| Crystal | Symmetry | System | Functional | Atomic volume [Å³ per atom] | measured |
|---|---|---|---|---|---|
| SnSiO4 | Cmmm | +1% biaxial strain in the (001) plane | DFT (LDA) | 10 | - |
| WMoP2Br2 | P-6m2, #187 | - | rev-vdW-DF2 | 19 | - |
| PbSnO2 | P4mm, #99 | ε_[001] = -1%, uniaxial | PBE+D3 | 20 | - |
| B2 YMg | - | - | DFT-r2SCAN | 28 | volume 27.37 Å³/atom (diffraction) |
| V6Co6C | Fd-3m, #227 | - | DFT-PBE | 11 | - |
| orthorhombic barium orthosilicate | - | at 3 GPa | PET-OMAD-S (machine-learned potential) | 15 | Ba2SiO4 (Pnma) at ambient pressure: volume 15.84 Å³/atom (diffraction) |
| W3MoO12 | Cm | at 2.5 GPa | DFT-r2SCAN | 14 | - |
| Si3Sn | P-4m2 | - | GFN1-xTB (tight binding) | 24 | - |
| hexagonal close-packed ruthenium | - | - | GFN1-xTB (tight binding) | 14 | volume 13.55 Å³/atom (diffraction) |
| GaAlAs2 | P3m1, #156 | (0001) plane strained biaxially by +1% | DFT-PBEsol | 23 | - |
| CdTiH3F3 | Pmmm | -2.4% uniaxial strain along [010] | DFT-PBEsol | 15 | - |
| Ga3Al3P5As | Pmm2, #25 | - | GFN1-xTB (tight binding) | 22 | - |
| Au4GeSiSb4 | Amm2, #38 | - | MACE-MPA-0 (machine-learned potential) | 24 | - |
| CSi7 | Amm2, #38 | - | MEAM (force field) | 18 | - |
| GeSiO4 | Cmmm, #65 | (001) plane strained biaxially by +1% | rigid-ion Morse (force field) | 9 | - |
| AlTaO4 (aluminum tantalate) | Cmc21, #36 | - | PET-OMat-S (machine-learned potential) | 12 | AlTaO4 (C2/m): volume 11.73 Å³/atom (diffraction) |
| hexagonal diamond silicon | P63/mmc, #194 | (10-10) plane strained biaxially by +0.5% | spline MEAM (force field) | 20 | unstrained Si (Fd-3m): volume 20.02 Å³/atom (diffraction) |
| Cu5As | R32 | - | DFT-PBEsol | 12 | - |
| LiAgCl2 | R-3m, #166 | - | PET-MAD-S 1.6 (machine-learned potential) | 19 | - |
| NbO2 (niobium dioxide) | I41/a, #88 | - | MACE-MPA-0 (machine-learned potential) | 12 | - |
| CaEu2Al3Ge3 | P63/mmc, #194 | - | PBE+U | 24 | - |
| PbTiO2S | Pmm2, #25 | - | SevenNet-l3i5 (machine-learned potential) | 17 | - |
| MgZn4O5 | R-3m, #166 | (0001) plane strained biaxially by -0.5% | DFT-r2SCAN | 10 | - |
| HgZnSe2 | P3m1, #156 | (0001) plane strained biaxially by +1% | DFT-r2SCAN | 26 | - |
| In3CuS3Te2 | P-62m | - | DFT (LDA) | 32 | - |
| ZnS (zinc sulfide) | P3m1, #156 | - | DFT-PBEsol | 19 | ZnS (10-layer polytype, P63mc): volume 19.76 Å³/atom (diffraction) |
| rutile SnO2 | P42/mnm | +3% biaxial strain in the (001) plane | DFT-PBE | 13 | unstrained SnO2 (P42/mnm): volume 11.91 Å³/atom (diffraction) |
| In5Ga2PAs6 | R3m, #160 | (0001) plane strained biaxially by +1.5% | DFT-PBEsol | 27 | - |
| In4P2AsSb | Cm, #8 | - | DFT-PBE | 30 | - |
| WReSe2Te2 | P3m1, #156 | - | rev-vdW-DF2 | 23 | - |
| K2HF | P4/mmm, #123 | (110) plane strained biaxially by +2% | DFT-r2SCAN | 21 | - |
| Pt | Fm-3m | - | DFT-PBEsol | 15 | volume 15.08 Å³/atom (diffraction) |